Computed values

Within r2SCAN+rVV10, MnSn2O2Cl2 (space group C2/m, #12) (spins up-up-down) is found to have a largest spin moment on one atom of 4.487 μB and an energy relative to the parallel start of -8.274 meV per Mn atom. Within hybrid DFT (HSE06), TaS2 (space group P42/mnm) is found to have a volume of 20.0 Å³/atom. Measurements on TaS2 (Fmm2) find a volume of 35.06 Å³/atom (diffraction). NaLuTe2 (space group P3m1, #156) (P3m1 order with 38% unlike pairs) was studied in PET-OMAD-S (machine-learned potential), where its formation energy equals -0.98 eV/atom. Within PET-OMAD-S (machine-learned potential), ScAsTe (space group P4/nmm) is found to have an elastic constant C44 of 33.34 GPa, a Poisson's ratio (Hill average) of 0.292, a longitudinal speed of sound in a polycrystal of 4.503 km/s, a transverse speed of sound in a polycrystal of 2.440 km/s and an elastic Debye temperature of 292.4 K. TiVMoGa4 (space group I-4m2, #119) was studied in DFT-LDA, where its density of states within about 0.2 eV of the Fermi level equals 0.653 states/eV per atom. Within PET-OMat-S (machine-learned potential), Cd2LaNi (space group Cmcm, #63) is found to have a lowest optical phonon at the zone centre (negative if imaginary) of 72.99 cm⁻¹. Within PET-OMat-S (machine-learned potential), TaCo6Ag5 (space group Cmmm) (remark: without LO-TO splitting) is found to have a highest zone-center phonon frequency of 221 cm-1. Within DFT (r2SCAN), Cs2PdIClBr2 (space group Pm, #6) is found to have an elastic Debye temperature of 114.7 K. Pd6Pt (space group C2/m, #12) was studied in DFT (r2SCAN), where its theoretical band gap equals 0.00 eV. Within MACE-MPA-0 (machine-learned potential), SnGe3C (space group Imm2, #44) is found to have a bulk modulus of 67 GPa. Within rVV10, C10H4Br4N2 (space group Cc, #9) is found to have a hole mass (harmonic mean over directions) of 4.883 m_e. Within HSEsol, tetradymite-type Bi2Se2Te is found to have an onset of strong absorption (10 per μm) of 1.709 eV, a reflectance at 589 nm of 55.62 %, a refractive index at 589 nm of 6.157, an extinction coefficient at 589 nm of 2.068, a refractive index at 193 nm of 0.866 and an extinction coefficient at 193 nm of 1.481.